Simulation summary

According to PET-MAD-S 1.6+D3(BJ) (machine-learned potential), In2Ga2SSe5 (Cm) has a V/N of 23.5 Å^3/atom.
At the DFT (PBEsol) level, Hf4Pt4Zn3Cd (P-1) (+1.2% biaxial strain in the (010) plane) shows a V/N of 17.4 Å^3/atom.
According to PET-MAD-S 1.6 (machine-learned potential), Cd3MgS3Se (P4/mmm) has a V/N of 20.4 Å^3/atom.
When BaMgSi (P4/nmm) is measured, the volume is 27.88 Å³/atom (diffraction). At the DFT (PBEsol) level, BaMgSi (P6_3/mmc, No. 194) shows a V/N of 29.0 Å^3/atom.
According to PET-OMat-S (machine-learned potential), YNi4Cd (F-43m, No. 216) (under biaxial strain of +0.5% in the (001) plane) has a V/N of 14.5 Å^3/atom.
According to TM, LaAu2Li2 (I4/mmm, No. 139) (under biaxial strain of -0.8% in the (001) plane) has a V/N of 20.5 Å^3/atom.
According to DFT (PBEsol), La3Rh4Ge4 (Immm, No. 71) (under biaxial strain of -3% in the (001) plane) has a V/N of 19.4 Å^3/atom.
According to r2SCAN meta-GGA, LiS2 (Pa-3, No. 205) has a V/N of 18.5 Å^3/atom.